## tetragonal cesium rubidium chromium fluoride (CsRb3Cr2F12) (P-4m2)
DFT-r2SCAN results
net magnetization: 0.22 Bohr magnetons per atom

## 4H-Ge (P63/mmc)
GFN1-xTB (tight binding) results
volume: 24.4 A^3/atom
measured: Ge (Fd-3m): volume 22.64 Å³/atom (298 K, diffraction)

## monoclinic zirconium diselenide (P21/c)
DFT-PBEsol results
GH: 28.12 GPa
VRH Young's modulus: 70.93 GPa
VRH Poisson's ratio: 0.261
vL (polycrystal): 3.784 km s⁻¹
speed of sound (shear waves, polycrystal): 2.151 km s⁻¹

## tetragonal Hf2TiCN2 (I4mm), biaxially strained by -1% in the (001) plane
PW91 results
mean density of states in a window of roughly ±0.2 eV centred on EF: 0.301 states/eV per atom

## cubic calcium chromite (Fd-3m), spin-paired calculation
LDA+U results
remark: doubtful: it includes the strain energy of another functional's geometry
total energy with respect to the ferromagnetically initialized calculation: 3097 meV per Cr atom

## rhombohedral Hf3Si3N8 (R3), uniaxial strain ∥ [0001]: +2.25%
DFT-PBE results
directionally averaged hole effective mass (harmonic mean): 2.124 mₑ
uniaxial stress σ (positive in tension): 7.072 GPa

## monoclinic indium gallium nitride (InGa2N3) (Cm)
DFT-PBEsol results
electron effective mass m*: 0.09 mₑ

## fluorite-type CoSi2 (Fm-3m), -0.75% biaxial strain in the (001) plane
DFT-PBE results
remark: without LO-TO splitting
top zone-centre optical mode: 335 cm^-1

## WSSe, sheet, +1.6% biaxial strain in its plane
DFT (LDA) results
total energy per atom referenced to zero strain: 7.631 meV/atom
mean in-plane stress (σxx + σyy)/2 (negative in compression): 2.630 N/m

## monoclinic bismuth antimonide (Bi2Sb) (C2/m), ε = +2% along [001], all other strain components zero
DFT-PBEsol results
remark: doubtful
mean density of states in a window of roughly ±0.2 eV centred on EF: 0.108 states/eV per atom

## monoclinic mercury zinc gallium antimonide (HgZnGaSb2) (P2/m), at 8 GPa
DFT-PBE results
d_max from Ga to its first coordination shell: 3.011 Å
ΔV/V0: -14.47 %

## LiZn (R-3m), at 1.5 GPa
DFT-PBE results
mean density of states in a window of roughly ±0.2 eV centred on EF: 0.324 states/eV per atom
average band velocity magnitude at EF: 9.822 10⁵ m/s

## trigonal gold aluminum selenide (AuAlSe2) (P-3m1)
DFT (LDA) results
mean density of states in a window of roughly ±0.2 eV centred on EF: 0.329 states/eV per atom
average band velocity magnitude at EF: 3.991 10⁵ m/s

## rhombohedral lanthanum lutetium aluminum oxide (La2LuAlO6) (R-3), biaxially strained by -0.75% in the (0001) plane
PET-OMat-S (machine-learned potential) results
volume: 12.8 A^3/atom

## cubic titanium niobium carbide (Ti3NbC4) (P-43m)
DFT-PBE results
remark: doubtful: it includes the strain energy of another functional's geometry
ΔHf: -0.20 eV/atom

## rock-salt cesium fluoride (Fm-3m)
HSE06@PBE results
calculated minimum vertical band gap: 7.673 eV

## rock-salt zirconium carbide (Fm-3m)
DFT-PBE results
remark: without LO-TO splitting
top zone-centre optical mode: 419 cm^-1
measured: zone-centre TO phonon 13 THz (zone-centre optical mode, TO and LO not distinguished)

## orthorhombic lead bismuth niobium oxide (Pb2BiNbO6) (Pmm2)
DFT (LDA) results
remark: doubtful
directionally averaged hole effective mass (harmonic mean): 1.348 mₑ

## ε-Ag2V4O11 (C2/m), +3% uniaxial strain along [001]
MACE-MPA-0 (machine-learned potential) results
volume: 13.0 A^3/atom
measured: unstrained Ag2V4O11 (C2/m): volume 12.13 Å³/atom (diffraction)

## tetragonal chromium titanium nitride (CrTiN2) (P4/mmm)
PW91 results
net magnetization: 0.60 Bohr magnetons per atom

## monoclinic Ga2Al2Sb3As (Pm)
PET-OMat-S (machine-learned potential) results
ΔHf: -0.20 eV/atom

## trigonal magnesium scandium carbide (MgSc2C2) (P-3m1)
DFT-PBE results
volumetric mass density: 3.396 g/cc
mean NN distance: 2.362 Å
cell length a: 3.971 Å
length of lattice vector c: 4.949 Å
average distance from the Sc site to its 4 nearest neighbors: 2.325 Å

## orthorhombic tantalum pentoxide (Pbam), strained +2.25% in shear between [010] and [100]
PET-OMat-S (machine-learned potential) results
total energy per atom referenced to zero strain: 0.631 meV/atom
tangential stress: 0.481 GPa

## orthorhombic barium strontium zirconium oxide (BaSrZr2O6) (Pmm2)
GLLB-SC results
calculated bandgap energy: 6.33 eV

## rhombohedral magnesium zinc oxide (MgZnO2) (R3m)
rigid-ion Morse (force field) results
volume: 11.9 A^3/atom

## hexagonal Ni2SeS (P-6m2), uniaxial strain ∥ [1-100]: +1%
SevenNet-l3i5 (machine-learned potential) results
volume: 14.4 A^3/atom

## cubic BaSrHfGeO6 (F-43m)
SCAN results
calculated minimum vertical band gap: 4.900 eV

## Fe2Pt3Ni3 (P4mm), -1% uniaxial strain along [001]
DFT-PBEsol results
mean density of states in a window of roughly ±0.2 eV centred on EF: 0.879 states/eV per atom
spin polarization ratio near the Fermi energy: -54.11 %
highest spin moment of any atom: 3.058 μ_B
total energy per atom referenced to zero strain: 0.894 meV/atom

## rhombohedral lithium iridium iron oxide (Li2IrFeO4) (R-3m), at 6 GPa
DFT-PBE results
remark: doubtful: the run may have ended in a false, metastable or unconverged electronic or spin state
mean density of states in a window of roughly ±0.2 eV centred on EF: 0.939 states/eV per atom
spin polarization ratio near the Fermi energy: 10.83 %
highest spin moment of any atom: 2.002 μ_B

## cubic potassium hexafluorosilicate (Fm-3m), biaxially strained by -1% in the (111) plane
DFT (LDA) results
calculated minimum vertical band gap: 7.865 eV
measured: unstrained K2SiF6 (Fm-3m): optical gap 9.6 eV (powder, 7.3 K, exciton peak in synchrotron VUV luminescence excitation spectrum)

## chalcopyrite silver gallium selenide
PET-MAD-S 1.6 (machine-learned potential) results
GH: 17.23 GPa
VRH Young's modulus: 46.64 GPa
elastic modulus C11: 72.11 GPa
elastic modulus C12: 47.72 GPa
elastic modulus C13: 45.33 GPa
elastic modulus C33: 60.48 GPa
measured: C11 80.1 GPa (inelastic neutron scattering), C12 51.6 GPa (inelastic neutron scattering), C13 52.6 GPa (inelastic neutron scattering), C33 70.7 GPa (inelastic neutron scattering)

## HfZr3WC5 (R3m)
vdW-DF-cx results
remark: doubtful: it includes the strain energy of another functional's geometry
ΔHf: -0.83 eV/atom